DFT results

r²SCAN predicts that CdZn7S8 (space group P3m1) has a lowest optical phonon frequency at Γ (imaginary shown as negative) of 28.93 cm⁻¹, an average high-frequency dielectric constant of 5.456, a directionally averaged long-wavelength refractive index of 2.336 and an optical birefringence (extraordinary minus ordinary) of 0.023.
LDA predicts that Ti2LaBaO6 (space group Fm-3m) has a length of lattice vector a of 7.806 Å, a calculated density of 6.536 g cm⁻³, an average nearest-neighbour interatomic distance of 2.113 Å, a min. La–1NN distance of 2.760 Å and a maximum distance from La to its first-shell neighbors of 2.760 Å.
GGA-PBE gives ordered Hf0.25Zr0.25Ti0.5O2 (space group C2/m) (ε_biax = -0.5% in the (100) plane) (remark: doubtful) a CBM effective mass of 0.93 m_e.
PBE+D3(BJ) gives Bi4S3Te3 (space group R3m) (+1.5% biaxial strain in the (001) plane) an ε_⊥ (normal to the (001) plane) of -1.769 %.
LDA predicts that TiSi7C8 (space group P3m1) (-1.5% biaxial strain in the (0001) plane) has a harmonic average of the effective mass of holes over crystal directions of 0.852 m_e, an E(ε) − E(0) of 8.905 meV/atom and an average in-plane stress (tensile positive) of -9.039 GPa.
GGA-PBEsol predicts that NbBa2ScO6 (space group P4/mmm) (ε_biax = +4.5% in the (001) plane) has an ε_⊥ (normal to the (001) plane) of -2.377 %.
r²SCAN gives ordered Ta0.5Nb0.5O2 (space group Pmmm) a DOS near E_F (about ±0.4 eV) of 0.387 states/eV per atom.
GW (G₀W₀@PBE) gives InGaSe2 (space group R3m) a calculated E_g (direct) of 1.133 eV.
Experimentally, Fe2Sc (P63/mmc) has a net moment of 0.773 μB/atom (at 4 K, from magnetisation isotherms, on a powder). GGA-PBEsol gives MgZn2-type Fe2Sc (ε_biax = +1% in the (0001) plane) a net magnetization of 0.84 Bohr magnetons per atom.
GGA-PBEsol gives Ag2Ba3 (space group R-3) (uniaxially strained by +1% along [11-20]) a volume per atom of 39.1 Å³ per atom.
r²SCAN predicts that Rh2MnO4 (space group Fd-3m) (remark: doubtful) has a formation energy from the elements of -1.28 eV/atom.
LAK predicts that ordered Na0.5Li0.5Zr2O4 (space group F-43m) has a DOS near E_F (about ±0.4 eV) of 0.262 states/eV per atom.
GGA-PBEsol gives ordered LiCl0.8Br0.2 (space group I4/mmm) a volume per atom of 17.0 Å³ per atom.
GGA-PBEsol predicts that ordered Mg0.5Hg0.5Te5 (space group C2/m) (pressure: 2 GPa) has a maximum distance from Mg to its first-shell neighbors of 2.934 Å and a relative change in volume ΔV/V_0 of -6.086 %.
vdW-DF-cx predicts that SnGeO3 (space group C2/m) (ε_biax = -0.75% in the (001) plane) has a calculated bandgap energy of 0.62 eV.
GGA-PBEsol predicts that PtCdGa4Bi4 (space group C222) (at 4.5 GPa) (remark: doubtful: the k-mesh, or the interpolation on it, may be too coarse) has a length of lattice vector a of 6.441 Å and a lattice parameter c of 6.203 Å.